First-principles data

2H-niobium diselenide, biaxially strained by +3% in the (0001) plane; r²SCAN+rVV10; volume per atom 23.7 Å³/atom [observed: unstrained NbSe2 (P63/mmc): volume 21.44 Å³/atom (diffraction)]
γ-silicon nitride; MACE-MPA-0 (machine-learned potential); volume per atom 8.5 Å³/atom [observed: Si3N4 (P63/m): volume 10.42 Å³/atom (diffraction)]
zinc-blende ZnSe (F-43m); DFT-PBEsol; volume per atom 22.4 Å³/atom [observed: volume 22.55 Å³/atom (diffraction)]
CuAg2C3N3S3 (Cm), +1.2% biaxial strain in the (001) plane; DFT-HSE06; volume per atom 22.0 Å³/atom
Zn2Ni3In (No. 166); DFT (LDA); volume per atom 13.5 Å³/atom
In4Al2NSb5 (No. 6); HISS; volume per atom 28.6 Å³/atom
AgTaCl6 (No. 148), biaxially strained by +1.5% in the (0001) plane; DFT-PBEsol; volume per atom 24.7 Å³/atom
Zr3MnO (No. 221), -1% strain applied along the [110] axis; DFT-PBEsol; volume per atom 16.7 Å³/atom
Cs2SrRuO6 (No. 225); DFT-PBEsol; volume per atom 16.3 Å³/atom
PdAuSn4 (No. 123); DFT-r2SCAN; volume per atom 23.9 Å³/atom
Mo3Co (No. 223); SevenNet-0 (machine-learned potential); volume per atom 14.8 Å³/atom
LiMgBi (P63mc); DFT-PBEsol; volume per atom 25.1 Å³/atom
Sn2NbTe2 (No. 139); r²SCAN+D3(BJ); volume per atom 25.1 Å³/atom
SrO (P63/mmc); rigid-ion Morse (force field); volume per atom 21.0 Å³/atom [observed: SrO (Fm-3m): volume 17.18 Å³/atom (diffraction)]
B1 niobium carbide, +0.75% strain applied along the [111] axis; DFT-HSE06; volume per atom 11.1 Å³/atom [observed: unstrained NbC (Fm-3m): volume 11.16 Å³/atom (diffraction)]
ZnO (zinc oxide) (No. 216), -1.6% strain applied along the [110] axis; DFT-r2SCAN; volume per atom 11.7 Å³/atom [observed: unstrained ZnO (P63mc): volume 11.90 Å³/atom (293 K, diffraction)]
CaGaTaO5 (No. 15); MACE-MPA-0 (machine-learned potential); volume per atom 13.5 Å³/atom
Ba2CuO2F2 (I4/mmm); DFT (LDA); volume per atom 15.2 Å³/atom
CaHgAs (No. 2); r²SCAN+rVV10+SOC; volume per atom 25.1 Å³/atom
AgAlSn (No. 216); PET-OMat-S (machine-learned potential); volume per atom 22.5 Å³/atom
CrB-type zirconium monosilicide; DFT-HSE06; volume per atom 17.4 Å³/atom [observed: volume 17.49 Å³/atom (diffraction)]
Hf2ZrAlC4 (No. 47); PET-OMAD-S (machine-learned potential); volume per atom 11.9 Å³/atom
Ba2SrCaAu (P4/mmm); PET-OMat-S (machine-learned potential); volume per atom 49.9 Å³/atom
Cu2SnGeTe4 (I-42m); DFT-HSE06; volume per atom 31.2 Å³/atom
ZrS (P4/nmm), +2% biaxial strain in the (001) plane; DFT-r2SCAN; volume per atom 18.5 Å³/atom [observed: unstrained ZrS (P4/nmm): volume 19.88 Å³/atom (diffraction)]
Te2O3F2 (No. 2), biaxially strained by -1% in the (001) plane; PET-MAD-S 1.6+D3(BJ) (machine-learned potential); volume per atom 13.9 Å³/atom
La3Y3Zn3Mg2Al (No. 44); DFT-PBEsol; volume per atom 25.2 Å³/atom
ordered InP0.4As0.4Sb0.2 (No. 8), +0.8% strain applied along the [100] axis; optPBE-vdW; volume per atom 30.1 Å³/atom
Cd4Al (No. 71); DFT (LDA); volume per atom 19.3 Å³/atom
InAl5 (No. 123); N12; volume per atom 17.5 Å³/atom
Cd2Zn3S4Se (Imm2); r²SCAN+rVV10; volume per atom 22.1 Å³/atom
ordered Hg0.75Zn0.25Se0.75Te0.25 (No. 160); Stillinger-Weber (force field); volume per atom 28.1 Å³/atom